First-principles data

PET-OMat-S (machine-learned potential) run on UIr3B2 (P6/mmm), [0001] axis strained uniaxially by +0.5% finished: average volume per atom = 13.6 Å3/atom; vs experiment: unstrained UIr3B2 (P6/mmm): volume = 13.24 Å³/atom (diffraction)
WC run on HfNbF6 (Fm-3m) (remark: doubtful: a missing or small moment may come from starting with too little spin, or none) finished: average volume per atom = 17.5 Å3/atom
DFT (PBEsol) run on Ta3RhCo4Ir4 (P2/m) finished: average volume per atom = 13.3 Å3/atom
DFT (PBEsol) run on lithium peroxide (LiO) (Fm-3m) finished: average volume per atom = 8.0 Å3/atom; vs experiment: LiO (P63/mmc): volume = 8.37 Å³/atom (diffraction)
MACE-MPA-0 (machine-learned potential) run on Mg3Sn3Se2Te4 (C2/m), [001] axis strained uniaxially by +3% finished: average volume per atom = 28.7 Å3/atom
PET-OMAD-S (machine-learned potential) run on strontium orthovanadate (Sr3V2O8) (C2) (remark: doubtful) finished: average volume per atom = 13.8 Å3/atom; vs experiment: Sr3V2O8 (R-3m): volume = 14.10 Å³/atom (diffraction)
PET-OMat-S (machine-learned potential) run on Ta12IrRh3 (Fm-3) finished: average volume per atom = 17.2 Å3/atom
DFT (r2SCAN) run on Cd3S2Se (P-4m2) finished: average volume per atom = 26.6 Å3/atom
DFT (r2SCAN) run on PtCo3Si8 (Cmmm) finished: average volume per atom = 13.3 Å3/atom
PET-OMAD-S (machine-learned potential) run on Cd2SbCl (R3m) finished: average volume per atom = 32.4 Å3/atom
HSE12s run on CaYLi2Ga2 (P-3m1) finished: average volume per atom = 22.9 Å3/atom
HSE06+D3 run on C5H9NO6S (P-1), [001] axis strained uniaxially by +1.5% finished: average volume per atom = 9.8 Å3/atom; vs experiment: unstrained C5H9NO6S (P-1): volume = 10.08 Å³/atom (295 K, diffraction)